CdZnTe₂ [R3m] by PET-OMAD-S (machine-learned potential) -> Hill-averaged shear modulus GH 18.14 GPa, Young's modulus E in the Hill approximation 47.59 GPa, elastic constant C11 68.46 GPa, elastic constant C12 28.61 GPa, elastic constant C13 26.31 GPa, elastic constant C33 79.73 GPa
CuIr3 [Pm-3m] by PET-MAD-S 1.6 (machine-learned potential) -> Hill-averaged shear modulus GH 109.4 GPa, Young's modulus E in the Hill approximation 288.6 GPa, highest Γ-point phonon frequency of the simulation cell 188.3 1/cm, enthalpy of mixing ΔH_mix with respect to pure Fm3̄m iridium and Fm3̄m copper 226.6 meV per atom, Poisson's ratio (Hill) 0.319, longitudinal acoustic velocity (polycrystalline average) 4.622 km/s
fluorite-type SrCl2 [Fm-3m] by DFT (LDA) -> Hill-averaged shear modulus GH 16.78 GPa, Young's modulus E in the Hill approximation 44.69 GPa, elastic constant C11 82.02 GPa, elastic constant C12 25.33 GPa, elastic constant C44 11.65 GPa, highest Γ-point phonon frequency of the simulation cell 217.0 1/cm; vs experimental value: shear modulus = 14.41 GPa (fluorite, 298 K, Hill average of single-crystal constants, Brillouin scattering elastic constants), C11 = 70.2 GPa, C12 = 16 GPa (fluorite, single crystal, 300 K, ultrasonic), C44 = 9.72 GPa (195 K, ultrasonic pulse echo)
ScYN₂ [P4/nmm] by DFT-PBEsol -> Hill-averaged shear modulus GH 138.9 GPa, Young's modulus E in the Hill approximation 332.6 GPa, elastic constant C11 367.9 GPa, elastic constant C12 91.33 GPa, elastic constant C13 89.07 GPa, elastic constant C33 372.0 GPa
HfZrCAs [P4/mmm] by SevenNet-0 (machine-learned potential) -> Hill-averaged shear modulus GH 83.82 GPa, Young's modulus E in the Hill approximation 211.1 GPa, elastic constant C11 251.3 GPa, elastic constant C12 148.8 GPa, elastic constant C13 42.63 GPa, elastic constant C33 346.4 GPa
RbO₃Cl [R3m] by DFT-r2SCAN -> Hill-averaged shear modulus GH 12.30 GPa, Young's modulus E in the Hill approximation 31.00 GPa, elastic constant C11 43.92 GPa, elastic constant C12 14.44 GPa, elastic constant C13 15.15 GPa
rhombohedral aluminum fluoride by PET-OMAD-S (machine-learned potential) -> Hill-averaged shear modulus GH 57.78 GPa, Young's modulus E in the Hill approximation 114.0 GPa, elastic constant C11 103.4 GPa, elastic constant C12 -41.37 GPa, elastic constant C13 26.28 GPa, elastic constant C33 159.5 GPa
lead metaniobate [P3̄1m] by PET-OMAD-S (machine-learned potential) -> Hill-averaged shear modulus GH 38.59 GPa, Young's modulus E in the Hill approximation 101.8 GPa, elastic constant C11 211.9 GPa, elastic constant C12 116.4 GPa, elastic constant C13 54.22 GPa, elastic constant C33 88.45 GPa; vs experimental value: PbNb2O6 (phase not stated): Young's modulus = 29 GPa (ceramic, 298 K)
beryllium telluride [F4̄3m] by PET-OMAD-S (machine-learned potential) -> Hill-averaged shear modulus GH 38.56 GPa, Young's modulus E in the Hill approximation 94.83 GPa, elastic constant C11 94.87 GPa, elastic constant C12 40.25 GPa, elastic constant C44 48.59 GPa, highest Γ-point phonon frequency of the simulation cell 543.2 1/cm; vs experimental value: BeTe (F-43m): C11 = 89 GPa (film, Raman frequencies of folded acoustic phonons)
fcc copper by GFN1-xTB (tight binding) -> Hill-averaged shear modulus GH 17.89 GPa, Young's modulus E in the Hill approximation 49.58 GPa, elastic constant C11 86.84 GPa, elastic constant C12 64.76 GPa, elastic constant C44 24.74 GPa, Poisson's ratio (Hill) 0.385; vs experimental value: shear modulus = 48 GPa (fcc), Young's modulus = 120 GPa (fcc), C11 = 168.4 GPa (fcc), C12 = 121.4 GPa (single crystal, 300 K), C44 = 75 GPa (from elastic measurements), Poisson's ratio = 0.33 (fcc, approximate)
AlB2-type TaB2 [P6/mmm] by PET-OMAD-S (machine-learned potential) -> Hill-averaged shear modulus GH 182.0 GPa, Young's modulus E in the Hill approximation 445.3 GPa, elastic constant C11 521.4 GPa, elastic constant C12 123.1 GPa, elastic constant C13 190.2 GPa, elastic constant C33 373.2 GPa; vs experimental value: shear modulus = 228 GPa (powder), Young's modulus = 550 GPa
rock-salt SrTe [Fm-3m] by DFT-PBE -> Hill-averaged shear modulus GH 20.17 GPa, Young's modulus E in the Hill approximation 50.13 GPa, elastic constant C11 75.07 GPa, elastic constant C12 11.19 GPa, elastic constant C44 14.70 GPa